Computed values

- orthorhombic CrFeIrPt (Pmm2), superlattice period 2 + 2: r2SCAN (remark: not the ground state) atomic volume 14 Å³ per atom
- orthorhombic InNbO4 (indium orthoniobate) (Cmcm): r2SCAN atomic volume 15 Å³ per atom [measured: InNbO4 (P2/c): volume = 11.96 Å³/atom (diffraction)]
- YPtNiIn (P63mc): r2SCAN atomic volume 19 Å³ per atom
- tetragonal Cu3Sn (I4/mmm): HSE06 atomic volume 14 Å³ per atom [measured: Cu3Sn (Cmcm): volume = 14.29 Å³/atom (293 K, diffraction)]
- tetragonal Mo4Fe (I4/m): PBEsol atomic volume 15 Å³ per atom
- tetragonal Mn4Al2InGa (P4/mmm), superlattice period 1 + 1: PET-OMat-S (machine-learned potential) atomic volume 14 Å³ per atom
- Ca2MgBeSb2H2 (P3m1), 3 + 3 superlattice: HSE06 atomic volume 20 Å³ per atom
- MnNiSe2 (P-4m2): optPBE-vdW atomic volume 19 Å³ per atom
- monoclinic Mg2YLuAu4Zn4 (P2/c), superlattice period 2 + 2: PBEsol atomic volume 18 Å³ per atom
- anti-ThCr2Si2-type Gd2BiO2: MACE-MPA-0 (machine-learned potential) atomic volume 21 Å³ per atom
- monoclinic NiTi (P21/m): r2SCAN (remark: doubtful) atomic volume 14 Å³ per atom [measured: volume = 13.68 Å³/atom (diffraction)]
- tetragonal Ti2Cr (I4/mmm): PBEsol atomic volume 15 Å³ per atom
- monoclinic Mg2Zn2SSe3 (Cm): PET-OMAD-S (machine-learned potential) atomic volume 23 Å³ per atom
- tetragonal Ta4WRu (P4/mmm): MACE-MPA-0 (machine-learned potential) atomic volume 17 Å³ per atom
- hexagonal Mg4NiPdAl2 (P-6m2), superlattice period 1 + 1: r2SCAN atomic volume 17 Å³ per atom
- orthorhombic CoPt2Al2 (Imm2): r2SCAN atomic volume 14 Å³ per atom